Calculations on LiMgSbO4 (space group P4122) (nonmagnetic calculation) with r²SCAN+rVV10 yield a V/N of 11.2 Å³ per atom.

With DFT-PBEsol, we obtain for ThPt (space group Cmcm) a V/N of 23.9 Å³ per atom.

When ScSb (Fm-3m) is measured, the volume is 24.87 Å³/atom (diffraction). Calculations on rock-salt scandium antimonide (space group Fm-3m) with DFT-r2SCAN yield a V/N of 25.4 Å³ per atom.

With DFT-r2SCAN, we obtain for Sr3Ni3Ga4 (space group C2/m) a V/N of 22.3 Å³ per atom.